Simulation summary

paratellurite (tellurium dioxide) / r2SCAN+rVV10 / net magnetic moment: 0.00 μB per atom
LiTlBe2S4 (No. 82) / r2SCAN+rVV10 / net magnetic moment: 0.00 μB per atom
Lu2Hf2BS3 (No. 194) / DFT-PBE / net magnetic moment: 0.00 μB per atom
CsAuCd (No. 44) / r2SCANh / net magnetic moment: 0.00 μB per atom
LiFeO2 (P-31m) / r2SCAN+U / net magnetic moment: 0.42 μB per atom
CuNi4O8 (No. 166) / DFT-r2SCAN / net magnetic moment: 0.08 μB per atom
BaMnRhP2 (No. 129) / DFT-r2SCAN / net magnetic moment: 0.00 μB per atom
KSi2N3 (Imm2) / r2SCAN+rVV10 / net magnetic moment: 0.00 μB per atom
K2TaBr6 (P21/c) / r2SCAN+rVV10 / net magnetic moment: 0.11 μB per atom
Co2ZnSi (No. 225) / DFT-r2SCAN / net magnetic moment: 0.00 μB per atom
Mg4Ir7As6 (No. 229) / DFT-PBE / net magnetic moment: 0.00 μB per atom
SrPt2As2 (No. 139) / DFT-r2SCAN / net magnetic moment: 0.00 μB per atom
Li3Al2H8(BH4) (No. 5) / DFT-r2SCAN / net magnetic moment: 0.00 μB per atom
BaLa2NiO5 (No. 71) / r2SCAN+U / net magnetic moment: 0.00 μB per atom
P2H4S2 (No. 15) / r2SCAN+D4 / net magnetic moment: 0.00 μB per atom
LuAg4 (No. 87) / DFT-r2SCAN / net magnetic moment: 0.00 μB per atom
LuHBr2 (No. 194) / r2SCAN+rVV10 / net magnetic moment: 0.00 μB per atom
YBiCl6 (No. 174) / r2SCAN+rVV10 / net magnetic moment: 0.00 μB per atom
LuOs2 (No. 227) / DFT-PBE / net magnetic moment: 0.00 μB per atom
U5ON3 (No. 156) / DFT-r2SCAN (remark: the magnetic order is undecided) / net magnetic moment: 0.24 μB per atom
ferrous chloride (No. 12) / r2SCAN+U (remark: the magnetic order is undecided) / net magnetic moment: 0.00 μB per atom [measured: FeCl2 (R-3m): saturation moment per atom = 1.467 μB (single crystal, in a saturating field, 4.2 K, saturation magnetisation above the metamagnetic transition)]
UTc2Ga (No. 194) / DFT-PBE / net magnetic moment: 0.00 μB per atom
HfOsSi (No. 40) / DFT-r2SCAN / net magnetic moment: 0.00 μB per atom
CuAl2PN4 (No. 111) / HSEsol / net magnetic moment: 0.00 μB per atom